{"compound": "EuAl2Ge2", "space_group": "P-3m1", "system": "neutral Ge-on-Al antisite, 30-atom cell, from the pure elements", "method": "HSE", "remark": "doubtful: it includes the strain energy of another functional's geometry", "ΔEf [eV]": 0.95}
{"compound": "Rb2MgCl2Br2", "space_group": "I4/mmm", "system": "(001) surface, 8.4 Å film", "method": "GGA-PBEsol", "surface formation energy [J m⁻²]": 0.08}
{"compound": "YNi₄Sb₂", "space_group": "#136", "method": "r²SCAN", "unit-cell parameter a [Å]": 7.495, "lattice constant c [Å]": 4.009}
{"compound": "Zr₈Au (1 0 1) surface", "space_group": "#139", "system": "11.6 Å thick film", "method": "r2SCAN+SOC", "computed energy band gap [eV]": 0.00}
{"compound": "In3Ga3Al2P8", "space_group": "Pm", "method": "vdW-DF3-opt1", "computed maximum bandgap in the neighbourhood of the Fermi energy [eV]": 0.893, "computed E_LUMO − E_HOMO [eV]": 0.893}
{"compound": "Sn4TeS7", "system": "neutral Sn vacancy (next to 6 S) in a sheet, 36-atom cell", "method": "GGA-PBEsol", "remark": "doubtful", "electron affinity χ [eV]": 5.47}
{"compound": "RuCuCo2Al4", "space_group": "I4/mmm", "system": "neutral Cu-on-Ru antisite, 32-atom cell, from the pure elements", "method": "GGA-PBEsol", "ΔEf [eV]": 0.95}
{"compound": "InGa₇Te₃Se₅", "space_group": "#156", "system": "P-for-Se substitution (site 3 of 5), substitution level 1/15", "method": "HSE06+D3(BJ)", "remark": "doubtful", "total spin moment per cell [Bohr magnetons]": 0.500, "largest atomic spin magnetic moment [Bohr magnetons]": 0.129}
{"compound": "MoSSe", "space_group": "#160", "method": "LDA (VWN)", "computed energy band gap [eV]": 0.70, "expt.": "MoSSe (P3m1): band gap = 1.96 eV (film, 1 layer, 13 K, scanning tunnelling spectroscopy)"}
{"compound": "La₅CoSn", "space_group": "#123", "system": "Ni-for-Co substitution, substitution level 1/4", "method": "vdW-DF-C09", "remark": "doubtful: it includes the strain energy of another functional's geometry", "substitution energy [eV]": -0.23}
{"compound": "Fr₄HfTe₄ (1 1 0) surface", "space_group": "#121", "system": "16.4 Å thick film", "method": "r²SCAN", "electron affinity χ [eV]": 1.59}
{"compound": "EuFe₂Si₂ (1 0 1) surface", "space_group": "#139", "system": "10.9 Å thick film", "method": "GGA-PBEsol", "density of states N(E) averaged over approximately EF ± 0.2 eV [states/eV per atom]": 1.683, "near-EF spin polarization [%]": 48.29, "largest atomic spin magnetic moment [Bohr magnetons]": 6.576}
{"compound": "MgCd2HgTe4", "space_group": "P3m1", "system": "(11-20) surface, 9.2 Å film", "method": "r²SCAN", "VBM depth below vacuum [eV]": 5.65}
{"compound": "Hf3Si2", "space_group": "P4/mbm", "method": "r2SCAN+SOC", "density of states N(E) averaged over approximately EF ± 0.2 eV [states/eV per atom]": 0.631}
{"compound": "alpha-plumbic oxide (0 1 0) surface", "space_group": "#60", "system": "11.9 Å thick film", "method": "MACE-MPA-0 (machine-learned potential)", "surface formation energy [J m⁻²]": 0.82}
{"compound": "Sr3Al2Sn2", "space_group": "Immm", "system": "(100) surface, 8.9 Å film", "method": "r²SCAN", "surface formation energy [J m⁻²]": 0.88}
{"compound": "CaLi₄P₂", "space_group": "#12", "method": "GGA-PBEsol", "unit-cell parameter a [Å]": 7.299, "cell length b [Å]": 4.215, "lattice constant c [Å]": 7.847, "ρ_calc [g/cm3]": 1.878, "mean nearest-neighbor separation [Å]": 2.558, "average distance d_avg from P to the 10 nearest atoms [Å]": 2.719}
{"compound": "K₂I₃Br", "space_group": "#12", "method": "MACE-MPA-0 (machine-learned potential)", "highest zone-center phonon frequency of the computed cell [1/cm]": 169.9, "energy of mixing ΔE_mix (reference states: KBr₂ and KI₂, both in space group C2/m) [meV per atom]": 54.55}
{"compound": "Ba3MgGe2", "space_group": "Ibam", "system": "(010) surface, 23.0 Å film", "method": "HSE", "electron affinity χ [eV]": 1.65}
{"compound": "Zr₂PtPdAl₂", "space_group": "#187", "system": "Ag-for-Pd substitution, substitution level 1/6", "method": "HSE", "remark": "doubtful", "substitution energy [eV]": 1.54}
{"compound": "KNaPdSe₂", "space_group": "#36", "method": "PET-OMAD-S (machine-learned potential)", "volume per atom [Å³/atom]": 24.6}
{"compound": "SrSc₄Zn₅", "space_group": "#123", "method": "GGA-PBEsol", "remark": "without LO-TO splitting", "ω_max(Γ) [1/cm]": 224}
{"compound": "Ni₂Ge (dinickel germanide)", "space_group": "#194", "system": "Al-for-Ni substitution (14-fold site), 25% Al-doped", "method": "GGA-PBEsol", "density of states N(E) averaged over approximately EF ± 0.4 eV [states/eV per atom]": 0.367}
{"compound": "AlSbSe4", "space_group": "C2/m", "system": "neutral Sb vacancy, 36-atom cell, from the pure elements", "method": "optB88-vdW", "remark": "doubtful: it includes the strain energy of another functional's geometry", "ΔEf [eV]": 2.10}